{"formula": "Ge3Bi2S6", "sg": "R3m", "xc": "r2SCAN+rVV10", "remark": "without LO-TO splitting", "highest phonon wavenumber at q = 0 (without LO–TO splitting) [cm-1]": 306}
{"formula": "orthorhombic MgVO3", "sg": "No. 63", "case": "-0.8% isotropic strain within the (100) plane", "xc": "DFT (PBEsol)", "remark": "without LO-TO splitting", "highest phonon wavenumber at q = 0 (without LO–TO splitting) [cm-1]": 994}
{"formula": "orthorhombic Ga2AlP2As", "sg": "No. 44", "xc": "PET-OMAD-S (machine-learned potential)", "remark": "without LO-TO splitting", "highest phonon wavenumber at q = 0 (without LO–TO splitting) [cm-1]": 419}
{"formula": "tetragonal ordered Mg0.5Cd0.5SnP2", "sg": "No. 82", "xc": "PET-OMat-S (machine-learned potential)", "remark": "without LO-TO splitting", "highest phonon wavenumber at q = 0 (without LO–TO splitting) [cm-1]": 349}
{"formula": "zinc-blende CdTe", "sg": "F-43m", "case": "+3% uniaxial strain along [001]", "xc": "DFT (r2SCAN)", "remark": "without LO-TO splitting", "highest phonon wavenumber at q = 0 (without LO–TO splitting) [cm-1]": 137, "measured": "unstrained CdTe (F-43m): highest zone-centre phonon 141 cm⁻¹ (Raman scattering)"}
{"formula": "monoclinic Sc2CrMn2Fe", "sg": "No. 12", "xc": "DFT (PBEsol)", "remark": "doubtful; without LO-TO splitting", "highest phonon wavenumber at q = 0 (without LO–TO splitting) [cm-1]": 332}
{"formula": "rhombohedral BeHgMg2Se4", "sg": "No. 160", "xc": "DFT (r2SCAN)", "remark": "without LO-TO splitting", "highest phonon wavenumber at q = 0 (without LO–TO splitting) [cm-1]": 519}
{"formula": "trigonal Ti3S2Se4", "sg": "No. 156", "case": "+0.5% isotropic strain within the (0001) plane", "xc": "r2SCAN+D3(BJ)", "remark": "without LO-TO splitting", "highest phonon wavenumber at q = 0 (without LO–TO splitting) [cm-1]": 361}
{"formula": "monoclinic KNa2TlBrCl3", "sg": "No. 6", "case": "-1.5% isotropic strain within the (001) plane", "xc": "DFT (PBEsol)", "remark": "without LO-TO splitting", "highest phonon wavenumber at q = 0 (without LO–TO splitting) [cm-1]": 178}
{"formula": "Ga3Al2BAs6", "sg": "P3m1", "xc": "DFT (PBEsol)", "remark": "doubtful: the smearing may have much effect on the result; without LO-TO splitting", "highest phonon wavenumber at q = 0 (without LO–TO splitting) [cm-1]": 620}
{"formula": "monoclinic Hg2OS", "sg": "No. 8", "xc": "SevenNet-l3i5 (machine-learned potential)", "remark": "without LO-TO splitting", "highest phonon wavenumber at q = 0 (without LO–TO splitting) [cm-1]": 373}
{"formula": "monoclinic CuC4N2H4Cl2", "sg": "No. 12", "case": "6 GPa", "xc": "HSE06+D3(BJ)", "remark": "without LO-TO splitting", "highest phonon wavenumber at q = 0 (without LO–TO splitting) [cm-1]": 3294}
{"formula": "tetragonal B5N4As", "sg": "No. 82", "xc": "DFT (r2SCAN)", "remark": "without LO-TO splitting", "highest phonon wavenumber at q = 0 (without LO–TO splitting) [cm-1]": 1034}
{"formula": "tetragonal CaLaSe2", "sg": "No. 123", "xc": "MACE-MPA-0 (machine-learned potential)", "remark": "without LO-TO splitting", "highest phonon wavenumber at q = 0 (without LO–TO splitting) [cm-1]": 168}
{"formula": "zinc-blende BeSe", "sg": "F-43m", "xc": "GFN1-xTB (tight binding)", "remark": "without LO-TO splitting", "highest phonon wavenumber at q = 0 (without LO–TO splitting) [cm-1]": 553, "measured": "BeSe (F-43m): highest zone-centre phonon 501 cm⁻¹ (film, Raman scattering)"}
{"formula": "hexagonal Ti3Ir2NiAl3", "sg": "No. 189", "case": "+3% isotropic strain within the (0001) plane", "xc": "DFT (PBEsol)", "remark": "without LO-TO splitting", "highest phonon wavenumber at q = 0 (without LO–TO splitting) [cm-1]": 343}